DFT results

Task: estimate the HSE06+D3(BJ) result for an isolated sheet of GeSb4SnTe8 in Cm (1-layer).
Answer: computed smallest direct gap 0.551 eV

Q: What does LAK give for cubic O3Re in Pm-3m (remark: doubtful)?
A: The density of states within about 0.4 eV of the Fermi level is 0.254 states/eV per atom.

Task: estimate the DFT (PBE) result for the (110) surface plane of fcc Cu (film thickness 5.0 Å) (remark: doubtful: it includes the strain energy of another functional's geometry).
Answer: surface energy 1.5 J/m2
When Cu (Fm-3m) is measured, the mean surface energy is 1.67 J/m² (near melting point).

Task: estimate the HSE06@PBE result for CaCl2-type GeO2 in Pnnm (under -1% of biaxial strain in the (100) plane).
Answer: computed widest gap near the Fermi level 3.550 eV and computed gap between filled and empty levels 3.550 eV
When unstrained GeO2 (rutile, P42/mnm) is measured, the band gap is 4.6 eV.

Q: What does PBEsol+D3 give for the (111) surface of Cu2O in Pn-3m (9.9 Å film)?
A: The surface energy is 1.4 J/m2.

Task: estimate the WC result for a Ba-on-La substitution in La2O3 in C2/m (25% Ba-doped, under -4.5% (11-20) epitaxial strain) (remark: doubtful).
Answer: net spin moment of the cell 0.000 μB and largest spin moment on one atom 0.000 μB

Task: estimate the r2SCAN+D3(BJ) result for a neutral vacant Se site (site 3 of 3) in HfSSe3Sn in P3m1 (24 atoms per supercell).
Answer: mean outward shift of the defect site's first shell of neighbours 0.064 Å and largest shift of a host atom 0.064 Å

Q: What does DFT (PBEsol) give for a neutral Se vacancy in a sheet of TiSSe (36-atom cell)?
A: The height between the outermost atoms is 3.153 Å, the mean outward shift of the defect site's first shell of neighbours is 0.331 Å and the largest shift of a host atom is 0.335 Å.

Task: estimate the PBE+D3 result for Se5Te7 in P1 (remark: doubtful: it includes the strain energy of another functional's geometry).
Answer: energy of mixing from Te and Se in the P3121 structure -1.284 meV/atom

Task: estimate the PW91 result for the (100) surface of In2BAs3 in Imm2 (3.9 Å film).
Answer: surface energy 0.3 J/m2

Q: What does PET-MAD-S 1.6 (machine-learned potential) give for the (11-20) surface plane of AlCu in R-3m (film thickness 4.1 Å)?
A: The surface energy is 1.5 J/m2.

Task: estimate the SevenNet-0 (machine-learned potential) result for the (001) surface of Mg2ZnO3 in Immm (18.1 Å film).
Answer: surface energy 2.0 J/m2

Q: What does r2SCAN+D3(BJ)-ATM give for vacancy-ordered double perovskite Cl6HfRb2 (remark: doubtful: it includes the strain energy of another functional's geometry)?
A: The formation energy is -2.3 eV/atom.

Q: What does HSE06@PBE give for an isolated sheet of InSe in R3m (1-layer)?
A: The computed band gap is 2.4 eV.
In experiments on InSe (layered, R3m), the optical gap is 1.73 eV (few layers, 3 layers, 8 K, photoluminescence).

Q: What does DFT (PBE) give for the (10-10) surface of Ag2Ga in P-62m (6.8 Å film)?
A: The mean distance to the nearest neighbour is 2.769 Å, the distance between the film's outermost nuclei is 4.842 Å and the shortest distance between two atoms is 2.739 Å.

Task: estimate the optB88-vdW result for an isolated sheet of MoSe4Ta in Cm (1-layer).
Answer: work function 5.6 eV